First-principles data

- cubic F₃Mn (Pm3̄m), ferromagnetic: PBEsol enthalpy of formation -2.35 eV/atom [expt.: F3Mn (C2/c): formation enthalpy = -261 kcal/mol (298.15 K)]
- TiHfTaSe6 (P3m1): HSE06 (remark: doubtful: it includes the strain energy of another functional's geometry) enthalpy of formation -1.21 eV/atom
- tetragonal AgCu (P4/mmm): WC average DOS within approximately ±0.2 eV of the Fermi level 0.285 states/eV per atom
- rhombohedral KS₂Sm (R3̄m): PBEsol+SOC average DOS within approximately ±0.2 eV of the Fermi level 1.947 states/eV per atom, maximum site-projected spin moment 5.099 μB, max. abs. orbital moment on a single atom 2.007 μB
- orthorhombic Ge₂InTe₃ (Immm), +3% (001) biaxial strain, out-of-plane dimension fixed: r²SCAN calculated E_gap 0.00 eV
- orthorhombic Al₅Co₆Ga (Cmmm), -0.5% equibiaxial strain in (001): SevenNet-0 (machine-learned potential) strain-induced change in total energy 0.339 meV/atom, mean biaxial stress (tension positive) -0.909 GPa
- VMn2Sn (P4/mmm): SevenNet-0 (machine-learned potential) enthalpy of formation 0.00 eV/atom
- tetragonal Cu₈Ru (I4/mmm): PBEsol average DOS within approximately ±0.2 eV of the Fermi level 0.681 states/eV per atom
- triclinic C₂ClNO (P1̄): HSE06+D3 calculated E_gap 5.13 eV
- tetragonal CuGaNi₂ (P4/mmm): HSE06 (remark: doubtful) mean magnitude of the group velocity on the Fermi surface 6.989 10⁵ m/s
- trigonal AsO₆PtTl (P312): PBEsol enthalpy of formation -0.97 eV/atom
- Ti2Mo2Ru (I4/mmm): TPSS enthalpy of formation -0.42 eV/atom
- monoclinic O₃PbRu (P2₁/m): rSCAN cell volume per atom 13.0 A^3/atom
- CdSc2SiO6 (R3): HSE06 calculated direct gap E_g,dir 5.421 eV
- RbCuC2 (P42/mmc): PBEsol+D3 cell volume per atom 23.9 A^3/atom [expt.: volume = 25.13 Å³/atom (diffraction)]
- trigonal Ge₆PbSi₅ (P3m1), at 1 GPa: PBEsol average DOS within approximately ±0.4 eV of the Fermi level 0.169 states/eV per atom
- monoclinic C₄H₃N₃ (Pc): DD-r²SCANH calculated E_gap 7.27 eV
- NaLiSc2S4 (P3m1), at 4 GPa: LDA calculated direct gap E_g,dir 2.081 eV
- hexagonal CaO₃Pd (P6₃/mmc): r²SCAN cell volume per atom 12.6 A^3/atom
- monoclinic Ag₂InSn (P2₁/m): r²SCAN enthalpy of formation 0.07 eV/atom
- orthorhombic ordered Hf₀.₅Ti₀.₅NbSi₂ (Pmmm): MACE-MPA-0 (machine-learned potential) lowest optical-branch frequency at the BZ center (negative for an imaginary mode) -97.49 1/cm
- monoclinic ordered Sr₂AlGeAs₀.₅P₀.₅ (Pm): LDA (remark: doubtful) imaginary part of the refractive index at 589 nm 2.319
- BaLi4Sb2 (R-3m): PBEsol+D3(BJ) cell volume per atom 22.7 A^3/atom
- rhombohedral La₆MoO₁₂ (R3̄): PBEsol bulk modulus B_0 132 GPa
- hexagonal Mn₅Ni (P6̄2m): PET-OMat-S (machine-learned potential) bulk modulus B_0 163 GPa
- K2TaNbO6 (R3m): HSE06 calculated direct gap E_g,dir 3.725 eV
- Cu2CdPbSeS3 (P1): LDA (remark: doubtful: it includes the strain energy of another functional's geometry) enthalpy of formation -0.36 eV/atom
- Nb3FeCu (Fmmm): PBEsol average DOS within approximately ±0.2 eV of the Fermi level 1.198 states/eV per atom
- rhombohedral BrCl₂Rb (R3̄m), -1% equibiaxial strain in (0001): evGW@r²SCAN calculated E_gap 6.10 eV
- orthorhombic Cu₃F₈Te (C222): MS1 (remark: doubtful: it includes the strain energy of another functional's geometry) enthalpy of formation -1.40 eV/atom
- monoclinic GeNb₃Ni₂Si₃ (Cm): LDA calculated E_gap 0.00 eV
- orthorhombic Pb₂S₃Zn (Immm): PET-OMat-S (machine-learned potential) cell volume per atom 23.6 A^3/atom